Crystal & Symmetry & System & Theory & Remark & Result & measured \\
\hline
CsRb$_3$Br$_2$I$_2$ & I4mm & - & PET-OMat-S (machine-learned potential) & - & G$_H$ 4.69 GPa; E$_{VRH}$ 12.42 GPa; highest Γ-point phonon frequency of the simulation cell 84.32 1/cm; energy of mixing ΔE$_{mix}$ (reference states: Cs$_2$BrI and Rb$_2$BrI, both in space group P4/mmm) 3.856 meV per atom; Voigt-Reuss-Hill Poisson ratio ν$_{VRH}$ 0.325; aggregate compressional wave velocity V$_P$ 2.149 km/s & - \\
PtNiSi$_2$ & Pmn2$_1$ & - & PBEsol & - & lattice parameter along the a axis 3.486 angstrom; cell parameter along the b axis 5.345 angstrom; cell length c 5.773 angstrom; mass density 9.569 g/cm³; ⟨d$_{NN}$⟩ 2.345 angstrom; shortest nearest-neighbor distance 2.342 angstrom & - \\
thortveitite-type YDS(110) slab & - & 5.4 Å film & PBE & - & conduction band minimum below the vacuum level 2.41 eV & - \\
PdNiSi$_2$(100) slab & Pmn2$_1$ & 6.8 Å film & PBE & - & calculated energy gap 0.00 eV & - \\
BaLaGaO$_4$ & P2$_1$2$_1$2$_1$ & - & PBE & - & lattice parameter along the a axis 5.964 angstrom; cell parameter along the b axis 7.346 angstrom; cell length c 10.09 angstrom & a = 5.912, b = 7.271, c = 10.044 Å (diffraction, on the paper's own axes) \\
SnGeO$_4$(100) slab & Cmmm & 12.9 Å film & SCAN & - & conduction band minimum below the vacuum level 7.25 eV & - \\
TiNiGe$_2$ & - & (110)-oriented film, about 10 Å thick (on the ordered crystal's own axes), with Ir for the outermost Ni & r2SCAN+SOC & - & vacuum work function 4.58 eV & - \\
Cd2ZnTe3 & Imm2 & - & PBEsol & - & lattice parameter along the a axis 4.478 angstrom; cell parameter along the b axis 13.46 angstrom; cell length c 6.367 angstrom & - \\
B2 IrAl & Pm-3m & neutral Al-on-Ir antisite, 64-atom cell & PBEsol & doubtful & DOS near E$_F$ (about ±0.4 eV) 0.253 states/eV per atom & - \\
cuprite (dicopper oxide) & - & (111) surface plane, 9.8 Å film & PBE & - & γ$_{surf}$ 0.86 J/m^2 & - \\
MgZnGa$_3$AlO$_8$ & R3m & - & PBEsol & - & formation energy from the elements -2.28 eV per atom & - \\
RbBC$_7$ & Amm2 & - & revPBE+D3(BJ) & - & cell volume per atom 14.0 Å^3/atom & - \\
Ga$_2$SeS & P3m1 & free-standing 2D crystal, 2 layers & r2SCAN+D3(BJ) & - & ⟨d$_{NN}$⟩ 2.393 angstrom; thickness d from the bottommost to the topmost atom 12.56 angstrom; mean interlayer distance 7.899 angstrom & - \\
Fe2NiO3 & I4/mmm & - & PET-OMat-S (machine-learned potential) & - & min. optical phonon freq. at Γ (imag. as negative) 131.6 1/cm & - \\
CuPt-ordered In$_2$PAs(11$\bar{2}$0) slab & - & 8.4 Å film & HSE06 & - & calculated energy gap 1.73 eV & - \\
W$_6$Mo(11$\bar{2}$0) slab & R$\bar{3}$ & 17.9 Å film & PBE & - & γ$_{surf}$ 3.55 J/m^2 & - \\
Ca6Cu3Al19Sn2 & P1 & close pair & MACE-MPA-0 (machine-learned potential) & - & E(pair) − E(isolated defects) 0.383 eV & - \\
NdOI & P4/nmm & - & PBE+D3(BJ) & - & largest on-site spin moment 2.873 μB & - \\
Mn3Sn & P63/mmc & Pb substituting for Sn, 1 in 6 & SevenNet-l3i5 (machine-learned potential) & - & substitution energy E$_{sub}$ 1.07 eV & - \\
MoSSe & - & free-standing 2D crystal & PW91 & doubtful & ionization potential (IP) 5.32 eV & - \\
HfNbCrN$_3$ & P3m1 & neutral Hf-site vacancy, 24-atom cell, from the pure elements & optB86b-vdW & doubtful: it includes the strain energy of another functional's geometry & ΔE$_f$ 2.71 eV & - \\
TiNbCN(110) slab & P4/mmm & 4.3 Å film & r2SCAN & - & vacuum work function 2.95 eV & - \\
AgCu$_3$O$_2$(0001) slab & R$\bar{3}$m & 6.1 Å film & PBE & - & ionization potential (IP) 5.45 eV & - \\
YbMg2SbBi & P3m1 & - & SevenNet-0 (machine-learned potential) & - & bulk modulus B$_0$ 32 GPa & - \\
MoP2 & C2/m & (100) surface, 7.4 Å film & PBEsol & - & DOS near E$_F$ (about ±0.2 eV) 0.432 states/eV per atom & - \\
SnGe$_7$ & Pmm2 & - & HSE06 & doubtful: the step to a band edge, which was taken from another method's bands, may not hold here & calculated energy separation between the highest filled and lowest empty states 0.000 eV & - \\
Pb2SSe & R-3m & (11-20) surface, 4.2 Å film & PBE & - & ionization potential (IP) 4.65 eV & - \\
HgZnF4 & Cmmm & (100) surface, 14.0 Å film & PBEsol+D3(BJ) & - & conduction band minimum below the vacuum level 6.03 eV & - \\
SnGe$_4$C & P3m1 & neutral Ge-site vacancy (next to 4 Ge), 24-atom cell, from the pure elements & LDA & - & ΔE$_f$ 0.18 eV & - \\
HfZr$_3$N$_4$ & Fmmm & - & PBE+rVV10L & - & DOS near E$_F$ (about ±0.4 eV) 0.311 states/eV per atom & - \\
WMoS$_2$Se$_2$ & P$\bar{6}$m2 & F-on-S substitution, 1 in 8 & HSE06+D3(BJ)-ATM & - & net μ$_{spin}$ per cell 1 μB; largest on-site spin moment 0.309 μB & - \\
WSSe & - & N-on-S substitution in a sheet, 1 in 12 & PBEsol & - & net μ$_{spin}$ per cell 1 μB; largest on-site spin moment 0.202 μB & - \\